Simulation summary

- CuAuCa<sub>2</sub> [Fm-3m]: r²SCAN mean atomic volume 22.8 Å^3/atom
- ZnCl2 [I-42d]: MS-B86bl (remark: doubtful: it relaxed to a cell whose proportions differ from the given one's by over 8%) mean atomic volume 30.7 Å^3/atom; vs experimental value: ZnCl2 (P21/c): volume = 25.33 Å³/atom (diffraction)
- Co<sub>3</sub>MnRh<sub>2</sub>Ti<sub>6</sub> [I4mm]: MACE-MPA-0 (machine-learned potential) mean atomic volume 13.7 Å^3/atom
- ZnAgIn [P-6m2]: vdW-DF3-opt2 mean atomic volume 19.5 Å^3/atom
- NbBiCa<sub>2</sub>O<sub>6</sub> [C2/m]: HSE06 mean atomic volume 13.9 Å^3/atom
- Mo<sub>2</sub>ZrO<sub>8</sub> [P-3m1]: HSE06+D3(BJ) mean atomic volume 15.4 Å^3/atom; vs experimental value: Mo2ZrO8 (C2/c): volume = 13.00 Å³/atom (diffraction)
- CuSiSO<sub>2</sub> [Pmc2<sub>1</sub>], under 1 GPa pressure: rVV10 mean atomic volume 14.3 Å^3/atom
- AgScS<sub>2</sub> [P3m1]: LDA mean atomic volume 19.4 Å^3/atom
- ScZr4In [Cmmm]: r²SCAN mean atomic volume 23.0 Å^3/atom
- CuMo<sub>3</sub> [Cmmm]: r²SCAN mean atomic volume 14.7 Å^3/atom
- IBr [P2<sub>1</sub>/c], under 3 GPa pressure: rVV10 mean atomic volume 31.9 Å^3/atom
- V<sub>2</sub>Ca<sub>2</sub>O<sub>7</sub> [P-1], (001) in-plane biaxial strain of -1%: r²SCAN mean atomic volume 13.0 Å^3/atom